Computed values

Task: estimate the r²SCAN result for the (100) Cu3TiHf surface (space group P4/nmm) (4.8 Å thick film).
Answer: E_surf 2.24 J m-2

Q: What does r²SCAN give for v_Hf (q = 0) (15-fold site) in RuHf2Si2 (space group C2/m) (30 atoms/cell)?
A: The density of states within about 0.4 eV of the Fermi energy is 0.467 states/eV per atom.

Task: estimate the HSEsol result for Al2W3Ti3 (space group R32).
Answer: density of states within about 0.2 eV of the Fermi energy 0.688 states/eV per atom

Task: estimate the r²SCAN result for PdLa2Si3 (space group Fmmm).
Answer: unit cell dimension a 8.333 angstrom, unit cell dimension b 8.828 angstrom and lattice constant c 14.39 angstrom

Task: estimate the PBEsol result for v_Pt (q = 0) in PtRhSr6 (space group P-31c) (vs. pure elements, 32 atoms/cell).
Answer: energy of formation 1.59 eV

Q: What does HSE06 give for the (11-20) Sn4SbP2 surface (space group R-3m) (10.2 Å thick film)?
A: The calculated band gap is 0.00 eV.

Task: estimate the mTASK result for tantalum monophosphide (TaP) (space group P2_1/m).
Answer: density of states within about 0.4 eV of the Fermi energy 0.384 states/eV per atom

Q: What does PBEsol give for GaAuZr (space group Pnma)?
A: The average volume per atom is 17.6 Å³ per atom.

Q: What does optB88-vdW give for Hf_Sn in alpha-tin(II) oxide (1/16 substitution)?
A: The density of states within about 0.4 eV of the Fermi energy is 0.117 states/eV per atom.

Q: What does r²SCAN give for Ba3Sb2O (space group Pbam)?
A: The unit cell dimension a is 12.54 angstrom, the unit cell dimension b is 12.80 angstrom and the lattice constant c is 5.117 angstrom.
Experimentally, it has a = 12.423, b = 12.63, c = 5.101 Å (293 K, diffraction, on the paper's own axes).

Task: estimate the HSE06 result for YScIr6B (space group F-43m).
Answer: K0 262 GPa

Task: estimate the HSE06 result for the (110) Cu2Sr3Ge3 surface (space group Cmcm) (7.9 Å thick film).
Answer: WF 2.98 eV

Q: What does r²SCAN give for CdTlBr3 (space group Pnma)?
A: The average volume per atom is 30.6 Å³ per atom.
In the lab, it shows a volume of 29.86 Å³/atom (diffraction).

Task: estimate the HISS result for the (100) AlSr2GeAs surface (space group P2_1/m) (14.6 Å thick film).
Answer: ionisation energy 3.52 eV

Q: What does LDA give for the (100) SnAg5 surface (space group Cmmm) (8.4 Å thick film) (remark: doubtful: it includes the strain energy of another functional's geometry)?
A: The E_surf is 1.10 J m-2.

Task: estimate the r²SCAN result for a (11-20) film of PtFeO2 (about 8 Å thick (on the ordered crystal's own axes), with Co for the outermost Fe) (remark: doubtful: the cells may be in different spin or electronic states, so their differences needn't come from the stated change).
Answer: total magnetic moment per atom 0.84 μB per atom

Task: estimate the PBEsol result for a (001)-cut slab of Al4CoY2Ge2 (ca. 10 Å thick, in the ordered crystal's own setting, outermost Y sites occupied by La).
Answer: density of states within about 0.2 eV of the Fermi energy 0.620 states/eV per atom

Q: What does r²SCAN+D3(BJ)+SOC give for He_i (q = 0) in In2ZnGeO6 (space group R3) (vs. pure elements, 40 atoms/cell) (remark: doubtful: it includes the strain energy of another functional's geometry)?
A: The energy of formation is 1.27 eV.

Task: estimate the HSE06 result for v_Mg (q = 0) (14-fold site) in SnGaMg5 (space group P4/mmm) (vs. pure elements, 28 atoms/cell) (remark: doubtful: it includes the strain energy of another functional's geometry).
Answer: energy of formation -0.10 eV

Task: estimate the LDA result for the (110) Ag2Pd5 surface (space group C2/c) (9.0 Å thick film).
Answer: density of states within about 0.2 eV of the Fermi energy 1.498 states/eV per atom

Task: estimate the r²SCAN result for a neutral Ni vacancy (13-fold site) in Ni6In2N (space group P4/mmm) (36-atom cell, from the pure elements).
Answer: energy of formation 0.58 eV

Task: estimate the LDA result for v_Ag (q = 0) (5-fold site) in Al4InAg3La2 (space group P-4m2) (vs. pure elements, 30 atoms/cell) (remark: doubtful: it includes the strain energy of another functional's geometry).
Answer: energy of formation 1.29 eV

Task: estimate the PBEsol result for SnSi3CGe3 (space group Amm2).
Answer: K0 76 GPa

Q: What does PBEsol give for the (100) TiK2F5 surface (space group Immm) (9.9 Å thick film)?
A: The total magnetic moment per atom is 0.12 μB per atom.

Task: estimate the BEEF-vdW result for the (11-20) InCuSc surface (space group P6_3/mmc) (6.7 Å thick film) (remark: doubtful: it includes the strain energy of another functional's geometry).
Answer: E_surf 1.25 J m-2

Task: estimate the r²SCAN result for Al9Ni4Co2 (space group R3).
Answer: density 4.909 g cm⁻³, average nearest-neighbor distance 2.411 angstrom, unit cell dimension a 6.910 angstrom, lattice constant c 14.61 angstrom, mean interatomic distance between cobalt and its 11 nearest neighbouring atoms 2.514 angstrom and mean interatomic distance between nickel and its 11 nearest neighbouring atoms 2.529 angstrom

Task: estimate the HSE06 result for Ge_Ga in Sn6GaBa2 (space group Fm-3m) (1/4 substitution).
Answer: energy of substitution 0.42 eV

Q: What does PET-MAD-S 1.6 (machine-learned potential) give for the (001) AgYCaS3 surface (space group P2_1/m) (8.8 Å thick film)?
A: The E_surf is 0.52 J m-2.

Task: estimate the LDA result for Al2NiTi (space group P4/mmm).
Answer: density of states within about 0.4 eV of the Fermi energy 0.576 states/eV per atom

Task: estimate the PBEsol+DMFT result for PdCo3Fe4 (space group I4/mmm).
Answer: calculated band gap 0.00 eV

Task: estimate the r²SCAN+SOC result for v_Ti (q = 0) (13-fold site) in PtTi6Ge2 (space group P-62m) (27 atoms/cell).
Answer: density of states within about 0.4 eV of the Fermi energy 1.040 states/eV per atom

Q: What does r²SCAN give for the (10-10) Ti6N2O surface (space group P-31m) (4.5 Å thick film)?
A: The WF is 3.31 eV.